Simulation summary

Q: What does rev-vdW-DF2 give for orthorhombic antimony selenide?
A: The formation energy per atom is -0.25 eV atom⁻¹.
In experiments on it, the formation enthalpy is -127.7 kJ/mol (298 K).

Q: What does vdW-DF2 give for lanthanum oxytelluride (La2O2Te) [I4/mmm]?
A: The formation energy per atom is -3.25 eV atom⁻¹.

Q: What does SCAN give for Cs2SO4 [Pnma]?
A: The formation energy per atom is -2.08 eV atom⁻¹.
When it is measured, the formation enthalpy is -1443 kJ/mol (298 K).

Task: estimate the r2SCAN+D3 result for melonite (nickel ditelluride).
Answer: formation energy per atom -0.25 eV atom⁻¹
Measurements on it find a formation enthalpy of -21 kcal/mol (298 K).

Q: What does GGA-PBEsol give for Bi7O5F11 [C2]?
A: The formation energy per atom is -2.07 eV atom⁻¹.

Q: What does revPBE give for Tl3AsS4 [Pnma] (remark: it relaxed far from the starting structure)?
A: The formation energy per atom is -0.30 eV atom⁻¹.

Task: estimate the rev-vdW-DF2 result for Zr2Ga [I4/mcm].
Answer: formation energy per atom -0.48 eV atom⁻¹
As measured, it has a formation enthalpy of -160.2 kJ/mol (powder, high-temperature direct synthesis calorimetry).

Task: estimate the AM05 result for indium(III) telluride (In2Te3) [Imm2].
Answer: formation energy per atom -0.28 eV atom⁻¹
In experiments on In2Te3 (cubic, F-43m), the formation enthalpy is -191.6 kJ/mol (298 K).

Task: estimate the rVV10 result for antifluorite diberyllium boride.
Answer: formation energy per atom 0.07 eV atom⁻¹
Experimentally, Be2B (Fm-3m) has a formation enthalpy of -16.7 kcal/mol (298 K).

Task: estimate the RPBE result for Nb2CAs MAX phase [P63/mmc].
Answer: formation energy per atom -0.61 eV atom⁻¹

Q: What does MS2 give for lead hafnate (PbHfO3) [Pbam]?
A: The formation energy per atom is -2.55 eV atom⁻¹.

Q: What does BEEF-vdW give for thorium oxyselenide (ThOSe) [P4/nmm]?
A: The formation energy per atom is -2.94 eV atom⁻¹.